formula  symmetry  case  expt.  functional  result
cinnabar-type HgSe  P3221  -  -  r2SCAN+D4  net spin moment 0.00 μB per atom
YBiOS2  P4/nmm  -  -  r2SCAN+rVV10  effective hole mass mh* along the direction of largest mass 15.56 mₑ; separation ΔE between the top valence band and the next lower band at the hole band edge 0.10 eV; smallest vertical gap to the next band up among states near the conduction band edge 0.00 eV; minimum energy spacing between the highest and second-highest valence bands near the band edge 0.00 eV; averaged effective mass of the heavier carrier type (electron or hole) 0.20 mₑ
P2S  P3121  -  -  DFT-HSE06  theoretical Eg^dir 1.96 eV
tetragonal BeB2Se4  P42/m, No. 84  -  -  DFT-r2SCAN  E_f -0.26 eV per atom
rhombohedral La2SnPo  R-3m, No. 166  no spin  -  DFT-r2SCAN  E_f -1.28 eV per atom
spinel CdIn2S4  -  -  -  DFT-r2SCAN  theoretical Kane energy at the minimum direct band gap 0.00 eV; theoretical energy of the absorption threshold above the fundamental gap 0.34 eV
SrHBr  P4/nmm  -  -  r2SCAN+rVV10  pressure coefficient of the mean refractive index 13.31 10⁻³ per GPa; max. stress optical coefficient (SOC) 3.05 per TPa; maximum acousto-optic figure of merit M2 for longitudinal waves 9.90 10⁻¹⁵ s³/kg
Ca2BiN  Cmcm  -  -  r2SCAN+rVV10  E_f -0.90 eV per atom
rhombohedral CsF3 (cesium fluoride)  R-3m, No. 166  -  -  DFT-r2SCAN  E_f -1.58 eV per atom
monoclinic Na4Bi2Te (sodium bismuth telluride)  C2/m, No. 12  wavelength: 633, thickness: 10  -  DFT-r2SCAN  C* 12; planar-surface αs 58 %; T_vis (10 nm film) 56 %; spectral width of the hyperbolic region 0.00 eV
orthorhombic Sr-Pr-Pt compound Sr2Pr5Pt7  Cmcm, No. 63  -  -  r2SCAN+rVV10  ρ_calc 10.80 g cm⁻³; ΔE vs. competing phases 16 meV atom⁻¹; DOS at the Fermi level 0.65 per eV per atom
tetragonal BiThTe (bismuth thorium telluride)  P4/nmm, No. 129  -  -  r2SCAN+rVV10  mean atomic volume 31.1 Å^3/atom
double perovskite Ba2MgWO6  Fm-3m, No. 225  temperature: 300  -  Boltzmann equation in r2SCAN+U  isotropically averaged lattice contribution to the thermal conductivity at 300 K (DFT+U, r2SCAN functional) 7.50 W/(m·K)
Li2MgGeO4  P2/c  -  Li2MgGeO4 (orthorhombic Pmn2_1, Pmn21): band gap = 5.47 eV (powder, 300 K, diffuse reflectance spectroscopy)  DFT-HSE06  theoretical E_gap 5.83 eV
rhombohedral Sr2La2P3H  R-3m, No. 166  -  -  DFT-HSE06  E_f -1.33 eV per atom
cubic Li4(BH4)(NH2)3  I213, No. 199  -  -  DFT-HSE06  theoretical E_gap 5.23 eV
tetragonal PbBi2OS3  P4/nmm, No. 129  -  -  r2SCAN+rVV10  effective hole mass mh* along the direction of largest mass 34.08 mₑ; separation ΔE between the top valence band and the next lower band at the hole band edge 0.20 eV; smallest vertical gap to the next band up among states near the conduction band edge 0.00 eV; minimum energy spacing between the highest and second-highest valence bands near the band edge 0.00 eV; averaged effective mass of the heavier carrier type (electron or hole) 0.38 mₑ
hexagonal H2Si2O3  P6mm, No. 183  -  -  DFT-r2SCAN  net spin moment 0.00 μB per atom
tetragonal InTiTaO6 (indium titanium tantalum oxide)  P42nm, No. 102  -  -  r2SCAN, of the electrons alone, at long wavelengths  refractive index (RI) 2.331; n_max − n_min 0.084
Nb2AuC  P63/mmc  -  -  anisotropic Eliashberg theory in PBEsol  Tc (aniso. Eliashberg) 0.4 K
monoclinic AgSbI4  P2/c, No. 13  -  -  DFT-HSE06  theoretical E_gap 2.02 eV
Re3SnAs6  R-3m  element: Sn  -  r2SCAN+rVV10, harmonic  square root of the one-axis MSD of tin atoms at 298 K from vdW-corrected r²SCAN 0.063 Å
orthorhombic CaNb2O4 (calcium niobium oxide)  Pbcm, No. 57  -  -  r2SCAN, averaged at 300 K  avg. mh* 0.73 mₑ
hexagonal Zr-Be-Zn compound ZrBeZn  P63mc, No. 186  -  -  DFT-r2SCAN  ΔE vs. competing phases 44 meV atom⁻¹; DOS at the Fermi level 0.24 per eV per atom
monoclinic Sc-Ag-Au compound ScAgAu3  Cm, No. 8  -  -  phonons alone in r2SCAN, at 300 K  mean free path of conduction electrons at 300 K with the r2SCAN meta-GGA 16.5 nm
tetragonal Y-Mg-Pb compound YMgPb  I4/mmm, No. 139  -  -  r2SCAN, from the Fermi surface  average unscreened plasma frequency 2.97 eV
Mg5Zn3Ta4O18  P3  -  -  the Bethe-Salpeter equation (on r2SCAN's bands)  first bright exciton's total oscillator strength 0.21 per nm³; exciton singlet–triplet splitting 157.3 meV; lowest bright exciton oscillator strength for optimally polarised light 0.3 per nm³; BSE-calculated electron–hole binding energy of the lowest-lying spin-singlet exciton 0.595 eV; energy separation from S1 to the first bright excitonic state 0.000 meV; splitting between the lowest singlet and the first non-dark singlet 0.000 meV
Y2Au2Tl  P4/mbm  -  -  r2SCAN, for the best-conducting or the mean polarisation  lowest plasmon energy for the most conductive or the average polarisation 11.60 eV
rhombohedral GeAsTe3  R-3, No. 148  -  -  r2SCAN+rVV10  mean atomic volume 30.1 Å^3/atom
tetragonal SrPt2Si2 (strontium platinum silicide)  P4/nmm, No. 129  -  -  r2SCAN+rVV10  E_f -0.97 eV per atom
tetragonal Li2ZnSiTe4  I-42m, No. 121  -  -  HSE06 with spin-orbit coupling  ΔEg (smallest vertical gap minus band gap, HSE06 with SOC) 0.11 eV; spin–orbit lowering of the HSE06 gap Eg 0.28 eV
AgBa2O3  Immm  -  -  DFT-r2SCAN  theoretical E_gap 0.00 eV